Simulation summary

cubic BaTiO3 ((001) biaxial strain, ε = -1%) was studied in rigid-ion Morse (force field), where its cell volume per atom equals 12.7 Å³/atom. As measured, unstrained BaTiO3 (Pm-3m) has a volume of 12.89 Å³/atom (diffraction).
Within r2SCAN, In3GaSb2P2 (Cmm2) (at 4 GPa) is found to have a calculated energy band gap of 0.29 eV.
Within PBE+U, the strontium titanium oxide SrTiO3 (P4mm) is found to have a calculated energy band gap of 2.15 eV. As measured, SrTiO3 (cubic perovskite) has a band gap of 3.25 eV (indirect).
ScBN2 (P-6m2) (on the lattice of AlBN2) was studied in LDA, where its electronic density of states near the Fermi level (within about 0.2 eV) equals 0.418 states/eV per atom and its Fermi velocity averaged over the Fermi surface equals 2.866 10⁵ m/s.
Within rVV10, SnZnO2 (P4mm) (at 1.5 GPa) is found to have an average electron effective mass of 0.51 m0.
Within PBEsol, the tantalum chromium carbide Ta2CrC3 (Immm) ((001) biaxial strain, ε = +1%) is found to have an electronic density of states near the Fermi level (within about 0.2 eV) of 0.371 states/eV per atom, a spin polarization ratio near the Fermi energy of 16.95 %, a largest atomic spin magnetic moment of 2.057 Bohr magnetons, an E(ε) − E(0) of 3.891 meV atom⁻¹ and a direction-averaged in-plane stress σip (positive for tension) of 6.085 GPa.
Within r2SCAN, the silver chromium oxide Ag2CrO4 (Cmcm) is found to have a calculated Eg^dir of 1.400 eV.
Within AM05, Cd2AsCl (R-3m) is found to have a calculated energy band gap of 0.00 eV.
W2Mo2S7Se (Pm) ((001) biaxial strain, ε = -2.4%) was studied in r2SCAN+D3(BJ), where its first-shell S bond distance (max.) equals 2.395 Å and its lattice strain perpendicular to the (001) planes equals 0.963 %.
Sn2SSe3 (C2) was studied in PBEsol, where its mh* (harmonic average over directions) equals 0.387 m0.
Within r2SCAN, Ti3Mo3Co7 intermetallic (R3m) is found to have a cell volume per atom of 12.5 Å³/atom.
the vanadium tungsten molybdenum sulfide V2WMoS8 (P-6m2) (uniaxial strain ε = -2% along [1-100]) was studied in PBE+D3(BJ), where its strain averaged over the two transverse directions equals 0.381 %.